First-principles data

HSE06 gives Ta<sub>2</sub>AuAl [P4/mmm, #123] (remark: doubtful: it includes the strain energy of another functional's geometry) an energy of formation of -0.21 eV per atom.

LDA gives La<sub>2</sub>Ir<sub>2</sub>Pt<sub>4</sub>Zn [C2/m, #12] (remark: doubtful: it includes the strain energy of another functional's geometry) an energy of formation of -0.60 eV per atom.

SCAN gives ordered BiSbSTe<sub>1.5</sub>Se<sub>0.5</sub> [Cm, #8] (remark: doubtful: it includes the strain energy of another functional's geometry) an energy of formation of -0.16 eV per atom.

When NaReO4 (I41/a) is measured, the formation enthalpy is -1057 kJ/mol (evaluated thermochemical data). r2SCAN predicts that NaReO<sub>4</sub> (sodium perrhenate) [I4<sub>1</sub>/a, #88] has an energy of formation of -1.92 eV per atom.

AM05 gives BeP<sub>2</sub> (beryllium diphosphide) [C2/c, #15] (remark: doubtful: it includes the strain energy of another functional's geometry) an energy of formation of -0.30 eV per atom.

HSE06 gives CaPt<sub>2</sub>In [P6<sub>3</sub>/mmc, #194] (remark: doubtful: it includes the strain energy of another functional's geometry) an energy of formation of -0.83 eV per atom.

PBEsol gives ordered Na<sub>0.5</sub>Li<sub>0.5</sub>VSe<sub>0.25</sub>S<sub>1.75</sub> [Cm, #8] an energy of formation of -1.17 eV per atom.

GAM predicts that LaZnAsN [P6<sub>3</sub>mc, #186] (remark: doubtful: it includes the strain energy of another functional's geometry) has an energy of formation of -0.32 eV per atom.

rev-vdW-DF2 predicts that W<sub>2</sub>MoS<sub>4</sub>Te<sub>2</sub> [Cm, #8] has an energy of formation of -0.67 eV per atom.

mBEEF gives ordered ZrS<sub>0.5</sub>Se<sub>1.5</sub> [Pmn2<sub>1</sub>, #31] (remark: doubtful: it includes the strain energy of another functional's geometry) an energy of formation of -1.52 eV per atom.

r2SCAN gives Fe<sub>6</sub>AlGaB [P-6, #174] an energy of formation of -0.16 eV per atom.

r2SCAN+SOC predicts that Sc3RhPt3 [R-3] (remark: doubtful: it includes the strain energy of another functional's geometry) has an energy of formation of -1.17 eV per atom.

PBEsol gives SrCaSn [F-43m, #216] an energy of formation of -0.62 eV per atom.

PBEsol predicts that TaCo<sub>4</sub>Al<sub>3</sub> [I4/mmm, #139] has an energy of formation of -0.54 eV per atom.

HSE06 predicts that a sheet of CoTeI [P2<sub>1</sub>/m, #11] (1 layer) (remark: doubtful: it includes the strain energy of another functional's geometry) has an energy of formation of -0.28 eV per atom.

MACE-MPA-0 (machine-learned potential) gives Al<sub>5</sub>InN<sub>5</sub>As [Cm, #8] an energy of formation of -0.90 eV per atom.

PBEsol predicts that Ti<sub>5</sub>NiGa<sub>4</sub> [P4/mmm, #123] has an energy of formation of -0.50 eV per atom.

HSE06 predicts that WMo2CrN4 [P3m1] has an energy of formation of -0.22 eV per atom.

BLYP gives Sn<sub>3</sub>CdS<sub>4</sub> [Pm-3m, #221] an energy of formation of -0.48 eV per atom.

r2SCAN+D3(BJ) predicts that a sheet of InAlTe<sub>3</sub> [R3m, #160] (1 layer) has an energy of formation of -0.32 eV per atom.

r2SCAN+D3(BJ) predicts that Po<sub>6</sub>Bi<sub>2</sub>As<sub>4</sub>Se<sub>3</sub> [C2/m, #12] has an energy of formation of -0.07 eV per atom.

TM predicts that ordered AgSnSi<sub>0.5</sub>Ge<sub>0.5</sub>Se<sub>4</sub> [C2, #5] (remark: doubtful: it includes the strain energy of another functional's geometry) has an energy of formation of -0.19 eV per atom.

r2SCAN+D3(BJ) gives W<sub>3</sub>VSe<sub>5</sub>Te<sub>3</sub> [Pm, #6] an energy of formation of -0.44 eV per atom.

HSE06 predicts that BaRhZn<sub>2</sub> [R3m, #160] (remark: doubtful: it includes the strain energy of another functional's geometry) has an energy of formation of -0.39 eV per atom.